orthorhombic SiSeS in #33 by DFT-r2SCAN → bulk modulus 26 GPa
BaZnF4 in P21/c by DFT-r2SCAN → bulk modulus 65 GPa
monoclinic LiAsSeS in #9 by r2SCAN+rVV10 → bulk modulus 27 GPa
C40 tantalum disilicide by DFT-r2SCAN → bulk modulus 196 GPa [experimental value: bulk modulus 192.5 GPa (295 K, resonant ultrasound spectroscopy)]
tetragonal SmBiTe in #129 by DFT-r2SCAN → bulk modulus 60 GPa
triclinic Ca4Al3CrSiBO14 in #1 by r2SCAN+U → bulk modulus 110 GPa
Ru3Sn4Sb3 in Im-3m by DFT-r2SCAN → bulk modulus 126 GPa
tetragonal PbSn2Po2Te in #139 by r2SCAN+rVV10 → bulk modulus 45 GPa
orthorhombic YbB in #63 by r2SCAN+D4 → bulk modulus 59 GPa
PbCoGeO4 in P21 by r2SCAN+U → bulk modulus 50 GPa
hexagonal KVMo2Se6 in #189 by DFT-r2SCAN → bulk modulus 37 GPa
trigonal CaBi3Ge3As5O24 in #143 by DFT-r2SCAN → bulk modulus 149 GPa